BaMn₂P₂ (I4/mmm, tetragonal)
functional: vdW-DF-cx
isotropic shear modulus: 52.0 GPa
isotropic Young's modulus: 132 GPa
isotropic Poisson's ratio: 0.270
elastic constant C11: 154 GPa
elastic constant C12: 78.5 GPa
elastic constant C13: 69.7 GPa

filled skutterudite CeFe4P12 (Im-3)
functional: B3LYP
isotropic shear modulus: 127 GPa
isotropic Young's modulus: 294 GPa
isotropic Poisson's ratio: 0.161
elastic constant C11: 317 GPa
elastic constant C12: 57.9 GPa
elastic constant C13: 57.9 GPa

cubic SrF₂
functional: OFR2
isotropic shear modulus: 40.1 GPa
isotropic Young's modulus: 102 GPa
isotropic Poisson's ratio: 0.276
elastic constant C11: 132 GPa
elastic constant C12: 48.4 GPa
elastic constant C13: 48.4 GPa
measured: shear modulus 35 GPa (cubic, 293 K, polycrystal average from single-crystal data), Young's modulus 88 GPa (298 K), Poisson's ratio 0.289 (fluorite, 300 K, Hill average of single-crystal constants, ultrasonic pulse), C11 123.5 GPa (fluorite, single crystal, 300 K, ultrasonic), C12 43.05 GPa (fluorite, single crystal, 300 K, ultrasonic)

MgIn2S4 (Imma)
functional: rVV10
isotropic shear modulus: 24.8 GPa
isotropic Young's modulus: 66.1 GPa
isotropic Poisson's ratio: 0.332

zinc-blende GaSb (F-43m)
functional: vdW-DF3-opt2
isotropic shear modulus: 29.1 GPa
isotropic Young's modulus: 72.3 GPa
isotropic Poisson's ratio: 0.243
elastic constant C11: 73.9 GPa
elastic constant C12: 33.5 GPa
elastic constant C13: 33.5 GPa
measured: shear modulus 34.2 GPa (isotropic average of measured elastic constants), Young's modulus 85 GPa (polycrystal, 298 K), Poisson's ratio 0.3 (sphalerite), C11 88.5 GPa (ZnS type, single crystal, adiabatic), C12 40.23 GPa (cubic)

K2SO4 (Pnma)
functional: vdW-DF-cx
isotropic shear modulus: 17.4 GPa
isotropic Young's modulus: 43.6 GPa
isotropic Poisson's ratio: 0.255
elastic constant C11: 56.0 GPa
elastic constant C12: 19.4 GPa
elastic constant C13: 17.9 GPa
measured: shear modulus 17.4 GPa, Young's modulus 44.1 GPa, Poisson's ratio 0.27

KTaO3 (Pm-3m)
functional: DFT (r2SCAN)
isotropic shear modulus: 135 GPa
isotropic Young's modulus: 334 GPa
isotropic Poisson's ratio: 0.234
elastic constant C11: 462 GPa
elastic constant C12: 82.9 GPa
elastic constant C13: 82.9 GPa
measured: shear modulus 124 GPa, Young's modulus 316 GPa, Poisson's ratio 0.27, C11 434.4 GPa (cubic perovskite, single crystal, Brillouin scattering), C12 102.7 GPa (cubic perovskite, single crystal, Brillouin scattering)

γ-TiAl (P4/mmm, tetragonal)
functional: DFT (PBE)
isotropic shear modulus: 69.6 GPa
isotropic Young's modulus: 174 GPa
isotropic Poisson's ratio: 0.247
elastic constant C11: 201 GPa
elastic constant C12: 59.0 GPa
elastic constant C13: 85.0 GPa
measured: TiAl (γ, P4/mmm): shear modulus 75.7 GPa (298 K), Young's modulus 185 GPa (298 K), Poisson's ratio 0.238

perovskite YTiO₃ (Pnma, orthorhombic)
functional: BLYP
isotropic shear modulus: 73.8 GPa
isotropic Young's modulus: 194 GPa
isotropic Poisson's ratio: 0.312
elastic constant C11: 293 GPa
elastic constant C12: 132 GPa
elastic constant C13: 136 GPa

zinc-blende CdTe (F-43m)
functional: r2SCAN0
isotropic shear modulus: 15.6 GPa
isotropic Young's modulus: 41.6 GPa
isotropic Poisson's ratio: 0.336
elastic constant C11: 54.6 GPa
elastic constant C12: 36.0 GPa
elastic constant C13: 36.0 GPa
measured: shear modulus 14.2 GPa, Young's modulus 36.5 GPa (polycrystal, 298 K, hot-pressed), Poisson's ratio 0.41 (zincblende), C11 53.8 GPa (zinc blende, 298 K), C12 36.7 GPa (cubic)

spinel Sn₃N₄ (Fd3̄m, cubic)
functional: PBE+D3
isotropic shear modulus: 96.4 GPa
isotropic Young's modulus: 243 GPa
isotropic Poisson's ratio: 0.262
elastic constant C11: 254 GPa
elastic constant C12: 128 GPa
elastic constant C13: 128 GPa
measured: shear modulus 64 GPa (γ, spinel, nanoindentation)

kalininite (ZnCr₂S₄)
functional: DFT (r2SCAN)
isotropic shear modulus: 47.1 GPa
isotropic Young's modulus: 121 GPa
isotropic Poisson's ratio: 0.290
elastic constant C11: 145 GPa
elastic constant C12: 72.0 GPa
elastic constant C13: 72.0 GPa

chalcopyrite CdGeAs₂
functional: r2SCAN+D3
isotropic shear modulus: 31.4 GPa
isotropic Young's modulus: 80.9 GPa
isotropic Poisson's ratio: 0.290
elastic constant C11: 95.3 GPa
elastic constant C12: 49.0 GPa
elastic constant C13: 51.4 GPa
measured: shear modulus 28 GPa, Young's modulus 74 GPa, Poisson's ratio 0.32, C11 98 GPa (single crystal), C12 60.5 GPa (single crystal), C13 59.7 GPa (tetragonal, single crystal, 298 K)

hcp Ru (P63/mmc)
functional: DFT (PBE)
isotropic shear modulus: 196 GPa
isotropic Young's modulus: 486 GPa
isotropic Poisson's ratio: 0.242
elastic constant C11: 568 GPa
elastic constant C12: 183 GPa
elastic constant C13: 171 GPa
measured: shear modulus 173 GPa (hcp, 298 K, annealed), Young's modulus 413.7 GPa (annealed), Poisson's ratio 0.25 (hcp), C11 563 GPa (hexagonal, single crystal, 298 K), C12 188 GPa, C13 167.4 GPa (hexagonal, single crystal, 293 K, ultrasonic)

TiP-type MoC
functional: r2SCAN+rVV10
isotropic shear modulus: 141 GPa
isotropic Young's modulus: 373 GPa
isotropic Poisson's ratio: 0.324
elastic constant C11: 544 GPa
elastic constant C12: 164 GPa
elastic constant C13: 326 GPa
measured: MoC (hexagonal): Poisson's ratio 0.204

zircon-type ZrSiO₄
functional: r2SCAN0
isotropic shear modulus: 113 GPa
isotropic Young's modulus: 294 GPa
isotropic Poisson's ratio: 0.297
elastic constant C11: 446 GPa
elastic constant C12: 70.9 GPa
elastic constant C13: 163 GPa
measured: shear modulus 108.92 GPa (zircon, single crystal, 298 K, Hill average from single-crystal elastic constants, ultrasonic pulse), Young's modulus 165 GPa (zircon, ceramic, 298 K), Poisson's ratio 0.25 (zircon, 298 K), C11 423.7 GPa (zircon, single crystal, set iii of three), C12 70.3 GPa (ultrasonic pulse superposition and phase comparison), C13 149 GPa (zircon, single crystal, 298 K, nonmetamict)

LiCaAlF₆ (LiCAF)
functional: DFT (PBE)
isotropic shear modulus: 35.3 GPa
isotropic Young's modulus: 89.8 GPa
isotropic Poisson's ratio: 0.272
elastic constant C11: 111 GPa
elastic constant C12: 39.9 GPa
elastic constant C13: 46.7 GPa
measured: Young's modulus 110 GPa (single crystal)

portlandite Ca(OH)₂
functional: DFT (PBE)
isotropic shear modulus: 17.5 GPa
isotropic Young's modulus: 43.4 GPa
isotropic Poisson's ratio: 0.238
elastic constant C11: 96.7 GPa
elastic constant C12: 29.2 GPa
elastic constant C13: 5.4 GPa
measured: shear modulus 21.2 GPa (single crystal, Brillouin scattering), Young's modulus 51.4 GPa (single crystal, Brillouin scattering), Poisson's ratio 0.225 (portlandite, polycrystal average from single-crystal elastic constants, Brillouin spectroscopy), C11 99.28 GPa (portlandite), C12 32 GPa (portlandite, single crystal, Brillouin spectroscopy), C13 8.4 GPa (portlandite, single crystal, Brillouin spectroscopy)

B1 MgO
functional: vdW-DF2
isotropic shear modulus: 115 GPa
isotropic Young's modulus: 274 GPa
isotropic Poisson's ratio: 0.189
elastic constant C11: 255 GPa
elastic constant C12: 92.5 GPa
elastic constant C13: 92.5 GPa
measured: shear modulus 130.3 GPa (cubic), Young's modulus 320 GPa (cubic), Poisson's ratio 0.18 (298 K), C11 286 GPa (single crystal, 298 K, adiabatic), C12 95.6 GPa (periclase)

A15 Cr₃Si
functional: PBE0
isotropic shear modulus: 73.3 GPa
isotropic Young's modulus: 176 GPa
isotropic Poisson's ratio: 0.201
measured: shear modulus 137 GPa, Young's modulus 350 GPa, Poisson's ratio 0.286

CaIrO3 (Cmcm)
functional: DFT (PBE)
isotropic shear modulus: 71.4 GPa
isotropic Young's modulus: 186 GPa
isotropic Poisson's ratio: 0.305
elastic constant C11: 368 GPa
elastic constant C12: 89.2 GPa
elastic constant C13: 67.2 GPa

Ni (Fm-3m)
functional: vdW-DF3-opt2
isotropic shear modulus: 99.5 GPa
isotropic Young's modulus: 258 GPa
isotropic Poisson's ratio: 0.296
elastic constant C11: 294 GPa
elastic constant C12: 169 GPa
elastic constant C13: 169 GPa
measured: shear modulus 76 GPa (electroformed), Young's modulus 207 GPa (fcc, average), Poisson's ratio 0.31 (fcc), C11 250 GPa (rounded values), C12 154.9 GPa (fcc, 298 K)

Bi4Si3O12 (I-43d)
functional: SCAN
isotropic shear modulus: 57.2 GPa
isotropic Young's modulus: 134 GPa
isotropic Poisson's ratio: 0.168
elastic constant C11: 148 GPa
elastic constant C12: 26.2 GPa
elastic constant C13: 26.2 GPa

Cu₁₂Sb₄S₁₃ tetrahedrite
functional: vdW-DF2
isotropic shear modulus: 15.6 GPa
isotropic Young's modulus: 42.1 GPa
isotropic Poisson's ratio: 0.349
elastic constant C11: 64.4 GPa
elastic constant C12: 37.8 GPa
elastic constant C13: 37.8 GPa
measured: Young's modulus 34 GPa (tetrahedrite, synthetic), Poisson's ratio 0.34 (tetrahedrite, synthetic)

calcite-type CdCO₃
functional: hybrid DFT (HSE06)
isotropic shear modulus: 35.7 GPa
isotropic Young's modulus: 95.6 GPa
isotropic Poisson's ratio: 0.341
elastic constant C11: 184 GPa
elastic constant C12: 93.1 GPa
elastic constant C13: 73.6 GPa

orthorhombic perovskite SmScO₃
functional: hybrid DFT (HSE06)
isotropic shear modulus: 90.3 GPa
isotropic Young's modulus: 231 GPa
isotropic Poisson's ratio: 0.282
elastic constant C11: 318 GPa
elastic constant C12: 121 GPa
elastic constant C13: 129 GPa

YCu2 (Imma)
functional: hybrid DFT (HSE06)
isotropic shear modulus: 16.6 GPa
isotropic Young's modulus: 46.6 GPa
isotropic Poisson's ratio: 0.400
elastic constant C11: 122 GPa
elastic constant C12: 49.8 GPa
elastic constant C13: 75.4 GPa

PbFeO(BO₃) (Pnma, orthorhombic)
functional: optB86b-vdW
isotropic shear modulus: 39.4 GPa
isotropic Young's modulus: 101 GPa
isotropic Poisson's ratio: 0.282
elastic constant C11: 78.9 GPa
elastic constant C12: 39.9 GPa
elastic constant C13: 68.4 GPa

Bi₂ZnB₂O₇ (Pba2, orthorhombic)
functional: HSEsol
isotropic shear modulus: 52.2 GPa
isotropic Young's modulus: 135 GPa
isotropic Poisson's ratio: 0.290
elastic constant C11: 181 GPa
elastic constant C12: 66.5 GPa
elastic constant C13: 73.4 GPa

NiSO₄·H₂O (C2/c, monoclinic)
functional: hybrid DFT (HSE06)
isotropic shear modulus: 35.5 GPa
isotropic Young's modulus: 89.9 GPa
isotropic Poisson's ratio: 0.266
elastic constant C11: 156 GPa
elastic constant C12: 67.2 GPa
elastic constant C13: 35.9 GPa

α-As₂Te₃ (C2/m, monoclinic)
functional: BEEF-vdW
isotropic shear modulus: 11.7 GPa
isotropic Young's modulus: 28.4 GPa
isotropic Poisson's ratio: 0.212
elastic constant C11: 22.2 GPa
elastic constant C12: 5.0 GPa
elastic constant C13: 3.7 GPa

fcc Al
functional: DFT (LDA)
isotropic shear modulus: 33.5 GPa
isotropic Young's modulus: 88.8 GPa
isotropic Poisson's ratio: 0.327
elastic constant C11: 124 GPa
elastic constant C12: 65.9 GPa
elastic constant C13: 65.9 GPa
measured: shear modulus 25 GPa (approximate), Young's modulus 70 GPa (bulk), Poisson's ratio 0.34 (face-centered cubic), C11 108.2 GPa (single crystal, 293 K, isothermal), C12 60.41 GPa (single crystal, 298 K)